Simulation summary

| formula | symmetry | system | functional | result | measured |
|---|---|---|---|---|---|
| CuAgCsCl₄ | #11 | - | r2SCAN+rVV10 | volume magnetization μ_0M 0.063 T; electron spin polarisation at ε_F -99 % | - |
| PtRhNi₆ | #123 | - | r2SCAN | zz component of the Rh electric-field-gradient tensor in its principal axis system -0.65 ×10²¹ V/m²; asymmetry parameter of the electric field gradient at Rh 0.00 | - |
| InY₇ | #225 | - | r2SCAN | real part ε_1 of the complex permittivity for 633 nm light -8.3; imaginary part of the dielectric function at 633 nm 11 | - |
| Cs3IO5 | Cmcm | - | HSE06 | theoretical bandgap energy 3.98 eV | - |
| CsCl-type HgLa | #221 | - | r2SCAN | magnitude of m_s(La) with SOC 0.16 Bohr magnetons; net spin moment with SOC 0.31 μB per formula unit | - |
| BeLiKH₄ | #11 | - | r2SCAN shifted to the HSE06 gap | long-wavelength refractive index 1.67; high-frequency relative permittivity 2.79; index of refraction at 589 nm 1.70; optical anisotropy Δn in the long-wavelength limit 0.022; refractive-index anisotropy at 589 nm 0.025; Abbe no. 32 | - |
| PuScF₆ | #225 | - | r2SCAN | magnitude of m_s(Pu) with SOC 4.23 Bohr magnetons; net spin moment with SOC 4.85 μB per formula unit | - |
| In₃NbTi₄ | #139 | - | r2SCAN | Bader volume averaged over Ti sites 13.0 Å3; Bader volume averaged over Nb sites 22.3 Å3; Bader volume averaged over In sites 24.4 Å3 | - |
| LaAgBiSb | P4/nmm | - | r2SCAN+rVV10 | formation energy -0.81 eV/atom | - |
| MoNpBa₂O₆ | #87 | - | r2SCAN+U | electron DOS mass m_de 8.9 m0; effective density of states in the conduction band at 300 K 6.6e+20 cm⁻³; energy separation to the next conduction band of the same spin 0.12 eV; effective mass of a hole (m*_h) 7.8 m0; effective hole mass for density of states calculations 5.7 m0; hole effective density of states (Nv) at 300 K 3.4e+20 cm⁻³ | - |
| Mn5B2P | I4/mcm | - | r2SCAN | net spin moment 1.31 Bohr magnetons per atom | saturation moment per atom = 0.6675 μB (polycrystal, 5 K, SQUID magnetometry) |
| Ru₅Ti₃P₄ | #6 | ruthenium-99 Mössbauer spectra | r2SCAN | ⟨δ⟩ relative to Ru metal -0.38 mm/s | - |
| CrMn₂S₆ | #12 | - | r2SCAN+rVV10 | Mn local moment 3.01 Bohr magnetons; Cr local moment 2.56 Bohr magnetons | - |
| GaZr₂Mg | #123 | - | r2SCAN | ħω_p 4.19 eV; rms band velocity at the Fermi level 4.04 ×10⁵ m/s; ρ_0λ product 12.1 ×10⁻¹⁶ Ω m²; minimum plasma energy ħω_p 2.93 eV; maximum plasma frequency 4.69 eV; ρ × λ (best axis) 9.80 ×10⁻¹⁶ Ω m² | - |
| Al₈NbZr₃ | #160 | - | r2SCAN | free-carrier plasma energy without interband screening 3.14 eV; minimum unscreened plasma energy over polarizations 3.08 eV; energy of the lowest plasmon mode 16.77 eV; solar absorptance α_s (opaque) 44 %; visible light transmittance of a 10 nm film 19 %; width of the hyperbolic region 0.00 eV | - |
| GaNa₂KI₄ | #10 | - | r2SCAN+rVV10 | volume per atom 35.8 Å³/atom | - |